DFT results

Crystal  Space group  System  experiment  Method  Result
La3Pt7Ga4  C2/m, #12  -  -  DFT-r2SCAN  unscreened Drude plasma energy 3.50 eV; minimum Drude plasma frequency over polarization directions 2.65 eV; lowest plasmon energy 13.26 eV; solar-weighted absorptance of an optically thick sample 43 %; luminous transmittance T_lum for a 10 nm thin film 25 %; spectral width of the indefinite-permittivity range 0.00 eV
Ca13Al14  C2/m, #12  -  -  DFT-r2SCAN  N_3d(EF) of Ca in states/(eV·Ca atom) 0.41; N_3p(EF) of Al in states/(eV·Al atom) 0.49
Mn2Ga9  P21/c, #14  -  -  DFT-r2SCAN  formation energy per atom 0.0 eV per atom
Ni2Ta9Se6  P-62m, #189  -  -  DFT-r2SCAN  real permittivity ε′ at 633 nm 4.7; imaginary relative permittivity (2nk) at 633 nm 14
BaNiZn4  Immm  -  -  DFT-r2SCAN  mean atomic volume 21 Å3/atom
CsLiSbCl6  P312, #149  -  -  r2SCAN+rVV10  mean atomic volume 32 Å3/atom
HfTiAs  Pnma, #62  -  -  DFT-r2SCAN  D_calc 9.64 g/cm³
RbKPtS2  Imm2, #44  -  -  DFT-HSE06  calculated band gap 2.4 eV
La2Cu6P3  P-62m, #189  -  -  DFT-r2SCAN  resistivity × MFP, worst axis 22.8 ×10⁻¹⁶ Ω m²
PdPtCuIn  F-43m  -  -  DFT-r2SCAN  real permittivity ε′ at 633 nm -7.8; imaginary relative permittivity (2nk) at 633 nm 11
RuOF2  P21, #4  -  -  DFT-r2SCAN  effective mass of electrons 2.30 m0
ScTaRu2  P4/mmm, #123  -  -  DFT-r2SCAN  N_3d(EF) of Sc in states/(eV·Sc atom) 0.12; N_5d(EF) of Ta in states/(eV·Ta atom) 0.18; N_4d(EF) of Ru in states/(eV·Ru atom) 0.12
Mo5N6  P63/mcm, #193  -  -  DFT-r2SCAN  spectral position of the reflectivity minimum 460 nm; reflectance at the local minimum of the reflection spectrum 39 %
Ti2Ge  I4/mcm, #140  -  -  DFT-r2SCAN  zz component of the Ti electric-field-gradient tensor in its principal axis system -0.88 ×10²¹ V/m²; titanium electric field gradient (EFG) asymmetry parameter 0.65; magnitude of CQ(Ti) 5.26 MHz; maximum titanium nuclear quadrupole resonance (NQR) frequency 1.08 MHz; zz component of the Ge electric-field-gradient tensor in its principal axis system 12.1 ×10²¹ V/m²; germanium electric field gradient (EFG) asymmetry parameter 0.00
NaZn13-type LaCo13  -  -  net moment = 1.45 μB/atom (from the saturation induction)  DFT-r2SCAN  μ_0M_s 1.48 T; spin polarization at the Fermi level -78 %
CrTi3Se6  R-3, #148  -  -  DFT-r2SCAN  calculated band gap 0.0 eV
Sr2Ca3Si4  P21/c, #14  -  -  DFT-r2SCAN  N(EF) 0.76 per eV per atom
La5YSe6  C2/m  -  -  r2SCAN+rVV10  n(La 5d) per atom summed over filled states 2.2; n(La 4f) per atom summed over filled states 0.2; occupied La 4f band centre relative to EF -2.26 eV; n(Y 4d) per atom summed over filled states 2.0; n(Se 4p) per atom summed over filled states 4.5; occupied Se 4p band centre relative to EF -4.58 eV
Ti6Co2Pd  Immm  -  -  DFT-r2SCAN  mean atomic volume 15 Å3/atom
C8H8O4F2  P-1, #2  -  -  r2SCAN+rVV10  dE_g/dP -54.6 meV/GPa; calculated dE_g/d ln V 0.86 eV; calculated V(∂Eg^dir/∂V) 0.75 eV; B 15.8 GPa
SrEuGeSe4  Ama2, #40  Mössbauer signal from 151Eu nuclei  -  r2SCAN+rVV10  europium isomer shift referenced to EuF3 -12.7 mm/s; nuclear quadrupole coupling constant of europium -17.56 mm/s; zz component of the Eu electric-field-gradient tensor in its principal axis system -14.0 ×10²¹ V/m²; europium electric field gradient (EFG) asymmetry parameter 0.16
YMnAlO5  Pbam, #55  -  -  r2SCAN+U  ΔE_hull 0.0 meV per atom; D_calc 4.95 g/cm³
LaSbTe  I4/mmm  -  -  r2SCAN+rVV10  mean atoms-in-molecules (AIM) charge on La 1.64 e; mean atoms-in-molecules (AIM) charge on Sb -0.52 e; mean atoms-in-molecules (AIM) charge on Te -1.12 e
Tm2Cr2C3  C2/m  -  -  DFT-r2SCAN  max. spin moment in a sphere (excl. 4f moments) 0.74 μ_B
Ag2PdO2  Immm  -  -  DFT-r2SCAN  mean atoms-in-molecules (AIM) charge on Ag 0.56 e; mean atoms-in-molecules (AIM) charge on Pd 0.81 e; mean atoms-in-molecules (AIM) charge on O -0.97 e
ordered In4.5Ga0.5Sn  Pmmm, #47  -  -  DFT-r2SCAN  In–Ga nearest-neighbor distance 3.04 Å; distance between nearest indium atoms 3.13 Å; In–Sn nearest-neighbor distance 3.21 Å
Mg2Au3Zn2  Cmmm, #65  -  -  DFT-r2SCAN  zz component of the Mg electric-field-gradient tensor in its principal axis system 0.18 ×10²¹ V/m²; magnesium electric field gradient (EFG) asymmetry parameter 0.65; magnitude of CQ(Mg) 0.863 MHz; maximum magnesium nuclear quadrupole resonance (NQR) frequency 0.242 MHz; zz component of the Zn electric-field-gradient tensor in its principal axis system 2.81 ×10²¹ V/m²; zinc electric field gradient (EFG) asymmetry parameter 0.36
C12H10N2O3  P-1, #2  -  -  r2SCAN+rVV10  m*_DOS (electrons) 8.1 m0; conduction band effective density of states Nc at 300 K 5.8e+20 per cm³; energy separation between the two lowest conduction bands 0.09 eV; mh* 8.3 m0; hole DOS mass mdh 8.2 m0; Nv at 300 K 5.9e+20 per cm³
SnNb5Se8  C2/m  -  -  DFT-r2SCAN  bulk modulus 72 GPa
GePSe  Pnna, #52  -  -  r2SCAN+rVV10 shifted to the HSE06 gap  index of refraction along a at a wavelength of 589 nm 3.20; RI at 589 nm (along b) 3.25; index of refraction for c-polarized light (589 nm) 3.06
Pt9AgZn2  P4/mmm, #123  -  -  DFT-r2SCAN  intensity reflection coefficient at 450 nm 63 %; intensity reflection coefficient at 550 nm 68 %; intensity reflection coefficient at 633 nm 72 %; intensity reflection coefficient at 650 nm 72 %
TiPd12Sb3  P4/mmm  -  -  DFT-r2SCAN  avg. Bader vol. (Ti) 9.7 Å3; avg. Bader vol. (Pd) 16.0 Å3; avg. Bader vol. (Sb) 17.4 Å3